First-principles data

In experiments on BiSeI (Pnma), the band gap is 1.29 eV (powder, diffuse reflectance). Within r2SCAN+D4, bismuth selenoiodide (Pnma) is found to have a theoretical Eg of 1.85 eV.

Within HSE06+D3, InGaS3 (Cmc21) is found to have a mean atomic volume of 21.5 Å3/atom.

Al3Ag2La (P6/mmm) was studied in PBE, where its enthalpy of formation equals -0.39 eV per atom.

Measurements on TlYb2 (Pnma) find a volume of 31.13 Å³/atom (diffraction). Within a learned potential, at 300 K with vibrations, on a structure that the potential relaxed and DFT didn't, TlYb2 (Pnma) is found to have a finite-temperature volume V at 300 K (MLIP, vibrations included) of 30.39 Å3/atom.